Computed values

Sn2Ge2S6SeTe (space group Cm, #8) | PET-OMat-S (machine-learned potential) | mean atomic volume: 23.8 Å³/atom
In3GaN4 (space group R-3m) | PBEsol | mean atomic volume: 11.8 Å³/atom
LaRu2GeSi (space group I4mm) | PBEsol | mean atomic volume: 17.8 Å³/atom
Zr3TiO8 (space group Cm) | r2SCAN | mean atomic volume: 14.2 Å³/atom
Pb4SeTe3 (space group Cmmm, #65) | r2SCAN | mean atomic volume: 33.5 Å³/atom
SrCoRuGe2 (space group I-4m2, #119) | PET-OMat-S (machine-learned potential) | mean atomic volume: 18.9 Å³/atom
Zr4Ta2C5 (space group C2/m, #12) | r2SCAN | mean atomic volume: 13.5 Å³/atom
CsH2I (space group Pmmn, #59) | PBEsol | mean atomic volume: 29.3 Å³/atom
Ba2SrLu2O5Te (space group I4/mmm, #139) | HSE06 | mean atomic volume: 19.9 Å³/atom
Co2ZnAl3 (space group P4/mmm, #123) | PET-OMat-S (machine-learned potential) | mean atomic volume: 12.9 Å³/atom
RuCo4Cu4 (space group I4/mmm, #139) | PBEsol | mean atomic volume: 11.2 Å³/atom
Ta4Ga2N (space group Pbam) | SevenNet-l3i5 (machine-learned potential) | mean atomic volume: 15.9 Å³/atom
Y3LuSc4In4O2 (space group Amm2, #38) | PBEsol (remark: doubtful: it relaxed to a cell whose proportions differ from the given one's by over 8%) | mean atomic volume: 21.5 Å³/atom
BaCuAgO2 (space group C2/c, #15) | r2SCAN | mean atomic volume: 17.5 Å³/atom
Mg3Zr2 (space group R-3m, #166) | EAM (force field) | mean atomic volume: 22.6 Å³/atom
MgPd5Al4 (space group P4/mmm, #123) | r²SCAN+D3(BJ) | mean atomic volume: 14.3 Å³/atom
Li2SrPH (space group Cmcm, #63) | WC | mean atomic volume: 16.0 Å³/atom
Zr3In (space group P63/mmc) | r²SCAN+D3(BJ)-ATM | mean atomic volume: 22.2 Å³/atom; vs experimental value: Zr3In (Pm-3m): volume 22.18 Å³/atom (diffraction)
Zr2TeSe (space group Amm2, #38) | PBEsol | mean atomic volume: 21.3 Å³/atom
CdHgZn2S3Se (space group Cm) | PBEsol | mean atomic volume: 22.8 Å³/atom
ZrIrPdAl (space group F-43m) | r2SCAN | mean atomic volume: 16.2 Å³/atom
RaCa2Sb2 (space group P-3m1, #164) | N12 | mean atomic volume: 39.3 Å³/atom
Li8Be4SnGe3 (space group P-43m, #215) | HSE06 | mean atomic volume: 12.8 Å³/atom
Sb2SeTe2 (space group P-1) | r²SCAN+D3(BJ) | mean atomic volume: 30.9 Å³/atom; vs experimental value: Sb2SeTe2 (R-3m): volume 30.32 Å³/atom (302 K, diffraction)